We ran PET-OMat-S (machine-learned potential) on W2Mo in Fmmm and found that its formation energy per atom is -0.01 eV per atom.
We ran SCAN on B4 MgO (under uniaxial strain of -2.4% in the [1-100] direction) and found that its lowest zone-centre optic mode frequency (negative when imaginary) is 187.2 cm^-1.
We ran LAK on Ge5 Pb4 Sn1 in I-4, no. 82 and found that its N(E) within ~0.2 eV of EF is 0.117 states/eV per atom.
When Cd1 Cs2 F6 Mo1 in Fm-3m, no. 225 is calculated with r2SCAN meta-GGA (remark: doubtful), the G_VRH is 15.77 GPa, the E_Hill is 42.14 GPa, the elastic stiffness constant C11 is 69.32 GPa, the elastic stiffness constant C12 is 29.66 GPa, the elastic stiffness constant C44 is 13.52 GPa and the Hill-averaged Poisson ratio is 0.336.
We ran DFT (PBE) on Ga1 In1 Te2 in I222, no. 23 ((010) biaxial strain, ε = -1%) (remark: doubtful: the gap is so narrow that the bands may be crossed or inverted) and found that its computed Eg^dir is 0.070 eV.
When Al1 Cu2 Ga1 O4 in P-3m1, no. 164 is calculated with SevenNet-0 (machine-learned potential) (remark: without LO-TO splitting), the highest Γ-point phonon frequency is 751 cm^-1.
In experiments on Fe1 Ga1 O3 (orthorhombic, Pna21), the density is 5.53 g/cm³ (single crystal, X-ray density, Ga(2-x)Fe(x)O3 with x near 1, X-ray diffraction). When Fe1 Ga1 O3 in R-3, no. 148 is calculated with DFT (PBEsol), the unit-cell parameter a is 5.030 Å, the c-axis lattice parameter is 13.54 Å, the D_calc is 5.828 g/cm^3, the average distance from each atom to its closest neighbor is 1.933 Å, the shortest Ga nearest-neighbour distance is 1.937 Å and the maximum first-shell Ga–neighbour separation r_max is 2.066 Å.
When alpha-cristobalite SiO2 in P4_12_12, no. 92 ((001) biaxial strain, ε = +1.5%) is calculated with non-SCC DFTB (tight binding), the ΔE vs. the undeformed cell is 1.331 meV atom⁻¹ and the direction-averaged in-plane stress σip (positive for tension) is 1.029 GPa.
We ran r2SCAN+rVV10 on Ge1 Mo1 Si1 in I4mm, no. 107 ((001) biaxial strain, ε = +1.5%) (remark: doubtful) and found that its N(E) within ~0.2 eV of EF is 0.081 states/eV per atom.
We ran DFT (PBEsol) on Al6P5As in P-4m2 and found that its atomic volume is 20.9 Å^3/atom.
When MoSi2-type Au2Al is calculated with PBEsol+D3(BJ), the N(E) within ~0.2 eV of EF is 0.228 states/eV per atom and the average band velocity magnitude at EF is 11.72 10⁵ m/s.
We ran MACE-MPA-0 (machine-learned potential) on ReRu9 in P-6m2 (-1% biaxial strain in the (0001) plane) and found that its atomic volume is 13.8 Å^3/atom.
We ran SevenNet-l3i5 (machine-learned potential) on Ni1 Ru1 W4 in R-3m, no. 166 (remark: doubtful: it relaxed to a cell whose proportions differ from the given one's by over 8%) and found that its elastic stiffness constant C11 is 326.7 GPa, its elastic stiffness constant C12 is 296.4 GPa, its elastic stiffness constant C13 is 286.7 GPa, its elastic stiffness constant C33 is 381.4 GPa and its elastic stiffness constant C44 is -4.60 GPa.
We ran PBE+D3(BJ) on As1 Ga1 in R-3m, no. 166 and found that its lowest zone-centre optic mode frequency (negative when imaginary) is 48.00 cm^-1.
When ZrPd (Cm) is measured, the formation enthalpy is -122.6 kJ/mol (high-temperature mixing calorimetry at 1400 K). When B2 ZrPd in Pm-3m, no. 221 is calculated with MACE-MPA-0 (machine-learned potential), the formation energy per atom is -0.59 eV per atom.
When Ga2NP in Pm (-2% biaxial strain in the (100) plane) is calculated with DFT (PBEsol), the maximum first-shell N–neighbour separation r_max is 2.204 Å and the strain perpendicular to the (100) plane is 1.618 %.